DFT results

crystal & symmetry & expt. & method & remark & result \\
\hline
Mg7Si4O14(OH)2 & C2 & Mg1.75SiH0.5O4 (alloy, hydrous wadsleyite, Imma): bulk modulus = 153 GPa (single crystal, isothermal, K' fixed at 4, high-pressure X-ray diffraction) & SCAN & - & K$_0$ 150 GPa \\
iron pyrite (FeS$_2$) & - & a = 5.4 Å (pyrite, natural mineral, XRD Rietveld) & r²SCAN-L & - & a-axis lattice constant 5.430 Å \\
SmNbO4 & C2/c & band gap = 4.95 eV (monoclinic fergusonite, powder, UV-vis diffuse reflectance) & HSEsol & 4f levels left out & computed band gap E$_g$ 5.14 eV \\
Heusler Co2TiAl & Fm-3m & formation enthalpy = -220 kJ/mol (powder, 298 K, high-temperature direct synthesis calorimetry) & rev-vdW-DF2 & - & formation enthalpy -0.64 eV per atom \\
CuCsS$_6$ & P$\bar{1}$ & - & r²SCAN+D4 & - & a-axis lattice constant 7.166 Å; unit-cell parameter b 10.695 Å; lattice constant c 11.168 Å; angle between the b and c axes 74.35 °; β 85.49 °; lattice angle γ 78.22 ° \\
D019 InSc$_3$ & - & ordered moment = 0.066 μB (for Sc, magnetisation) & optB88-vdW & - & m$_{spin}$(Sc) 0.34 μ_B \\
copper aluminate spinel & - & - & r²SCAN+D3 & in its own antiferromagnetic order & magnetic moment 0.00 μB/atom \\
fluorite-type Ga$_2$Au & - & volume = 18.57 Å³/atom (diffraction) & OFR2 & - & V/N 18.6 Å^3/atom \\